{"formula": "YAl2Si2", "sg": "P-3m1", "xc": "DFT (r2SCAN)", "volume [Å³ per atom]": 20.0, "experiment": "volume 20.06 Å³/atom (diffraction)"}